Calculated properties

Task: estimate the MACE-MPA-0 (machine-learned potential) result for TaCu<sub>3</sub> (P-6m2, hexagonal).
Answer: atomic volume 13.9 Å³/atom

Q: What does r²SCAN give for Cu<sub>2</sub>SiSe<sub>3</sub> (Imm2, orthorhombic) (at 2 gigapascals)?
A: The atomic volume is 20.2 Å³/atom.

Q: What does HSE give for HfNb5Pd2 (Immm)?
A: The atomic volume is 17.4 Å³/atom.

Task: estimate the HSE result for LiRbS (P4<sub>2</sub>/mmc, tetragonal).
Answer: atomic volume 30.3 Å³/atom
Experiment gives LiRbS (P4/nmm) a volume of 23.67 Å³/atom (diffraction).

Q: What does LDA give for Co<sub>8</sub>B<sub>3</sub>C (P422, tetragonal)?
A: The atomic volume is 8.1 Å³/atom.

Task: estimate the r²SCAN result for SnGeSi4 (Imm2) (at 2 GPa).
Answer: atomic volume 22.2 Å³/atom

Q: What does mBEEF give for AlBP<sub>2</sub> (P3m1, trigonal) (at 10 gigapascals)?
A: The atomic volume is 14.6 Å³/atom.

Task: estimate the rSCAN result for CrB-type vanadium monoboride.
Answer: atomic volume 9.0 Å³/atom
In the lab, it shows a volume of 9.43 Å³/atom (diffraction).

Q: What does MACE-MPA-0 (machine-learned potential) give for Ag<sub>2</sub>VPO<sub>6</sub> (C2/m, monoclinic) (biaxially strained by -1% in the (010) plane)?
A: The atomic volume is 13.1 Å³/atom.
Experiment gives unstrained Ag2VPO6 (C2/m) a volume of 12.33 Å³/atom (diffraction).

Q: What does rigid-ion Morse (force field) give for Sc<sub>2</sub>TiGeO<sub>7</sub> (Cm, monoclinic)?
A: The atomic volume is 12.9 Å³/atom.

Q: What does r²SCAN give for Ni2Co3Pd (P-6m2)?
A: The atomic volume is 11.5 Å³/atom.

Task: estimate the Stillinger-Weber (force field) result for Cd<sub>5</sub>Hg<sub>3</sub>Se<sub>4</sub>Te<sub>4</sub> (R3m, rhombohedral).
Answer: atomic volume 30.8 Å³/atom

Task: estimate the PET-OMat-S (machine-learned potential) result for LiCu2VSe4 (P-42m).
Answer: atomic volume 24.2 Å³/atom

Task: estimate the r²SCAN result for Ga<sub>5</sub>P<sub>4</sub>As (R3m, rhombohedral).
Answer: atomic volume 20.7 Å³/atom

Q: What does r²SCAN give for AgSbSe<sub>3</sub> (Cmcm, orthorhombic)?
A: The atomic volume is 25.2 Å³/atom.

Task: estimate the PET-OMAD-S (machine-learned potential) result for MoRu3Si2 (P4/mmm).
Answer: atomic volume 12.9 Å³/atom

Task: estimate the GAM result for PbGe<sub>4</sub>C (P3m1, trigonal).
Answer: atomic volume 22.9 Å³/atom

Q: What does MACE-MPA-0 (machine-learned potential) give for Ga7PAs6 (I-4m2)?
A: The atomic volume is 23.2 Å³/atom.

Task: estimate the GGA-PBEsol result for Mg<sub>2</sub>HfIn (P4/mmm, tetragonal).
Answer: atomic volume 20.6 Å³/atom

Task: estimate the GFN1-xTB (tight binding) result for Sn<sub>3</sub>Ge<sub>5</sub> (I-42m, tetragonal).
Answer: atomic volume 19.5 Å³/atom

Task: estimate the HSE result for YIn<sub>2</sub>GaN<sub>4</sub> (Pm, monoclinic).
Answer: atomic volume 14.9 Å³/atom

Q: What does GGA-PBEsol give for AlBN<sub>2</sub> (P-4m2, tetragonal)?
A: The atomic volume is 8.1 Å³/atom.

Q: What does GGA-PBEsol give for Sc2YAl2N5 (R3m) (-1.5% biaxial strain in the (0001) plane)?
A: The atomic volume is 10.4 Å³/atom.

Task: estimate the OFR2 result for WC-type ZrSe (P-6m2, hexagonal).
Answer: atomic volume 19.7 Å³/atom

Task: estimate the LDA result for K3AgO2 (Ibam).
Answer: atomic volume 18.7 Å³/atom
Experimentally, K3AgO2 (P212121) has a volume of 21.24 Å³/atom (diffraction).

Task: estimate the GGA-PBEsol result for Li<sub>4</sub>OBr<sub>2</sub> (I4/mmm, tetragonal) (uniaxial strain ε = +1.5% along [110]).
Answer: atomic volume 14.8 Å³/atom

Task: estimate the r²SCAN result for Sc<sub>3</sub>CuO<sub>6</sub> (P-1, triclinic).
Answer: atomic volume 10.8 Å³/atom

Q: What does SevenNet-l3i5 (machine-learned potential) give for FeAlGe (P4/nmm, tetragonal)?
A: The atomic volume is 14.5 Å³/atom.

Task: estimate the LDA result for CsMgP (P4/nmm, tetragonal).
Answer: atomic volume 27.1 Å³/atom

Task: estimate the HSE result for Hf<sub>6</sub>CNO (P312, trigonal) (uniaxial strain ε = -4.5% along [1-100]).
Answer: atomic volume 15.3 Å³/atom

Task: estimate the HSE result for chalcopyrite copper aluminum telluride (biaxially strained by -2.4% in the (001) plane).
Answer: atomic volume 27.0 Å³/atom

Task: estimate the r²SCAN result for AgAs2Ba2Cu (P-6m2, #187).
Answer: atomic volume 26.6 Å³/atom